First-principles data

| compound | symmetry | theory | result | lab value |
|---|---|---|---|---|
| LiClF2 | C2/c | r²SCAN+rVV10 | total magnetic moment per atom 0.0 μB per atom | - |
| PdAsP | P2₁3, No. 198 | DFT-r2SCAN | atomic volume 17 Å³/atom | - |
| ZnNdSbO | P4/nmm, No. 129 | DFT-r2SCAN | mass density 6.94 g/cm^3; energy above the lowest-energy combination of other phases -44 meV atom⁻¹ | - |
| anti-Ruddlesden–Popper Ba₄As₂O | I4/mmm, No. 139 | r²SCAN with independent particles and r²SCAN's gap, where absorption reaches 1 per μm | optical absorption edge taken at α = 1 μm⁻¹ 1.04 eV | - |
| KPtTl | Pnma | linear response in r²SCAN | EPC constant λ calculated with r2SCAN 0.22 | - |
| BiRhTe (bismuth rhodium telluride) | P3m1, No. 156 | r²SCAN+rVV10 | total magnetic moment per atom 0.0 μB per atom | - |
| Cr2O3 | R-3c | r²SCAN+U | largest atom-resolved magnetic moment 2.40 μ_B; magnetic polarization J 0.00 T; lowest energy among non-FM spin configurations, referenced to FM -46 meV per magnetic atom | ordered moment 2.48 μB (for Cr, by spherical neutron polarimetry) |
| Cs₂SiAsP | C2/m, No. 12 | r²SCAN+rVV10 | heat of formation -0.6 eV/atom | - |
| WCd₂S₄Cl₂ | C222, No. 21 | r²SCAN+rVV10 | total magnetic moment per atom 0.0 μB per atom | - |
| NaTl₂GaF₆ (sodium thallium gallium fluoride) | Fm3̄m, No. 225 | DFT-r2SCAN | mass density 6.89 g/cm^3; energy above the lowest-energy combination of other phases -34 meV atom⁻¹; E_coh 3.95 eV/atom | - |
| CaBeGe | P-6m2 | PBEsol with the coupling to phonons | Sommerfeld coefficient 3.82 mJ/(mol K²) | - |
| BaMo2N4 | I422 | DFT-r2SCAN | total magnetic moment per atom 0.0 μB per atom | - |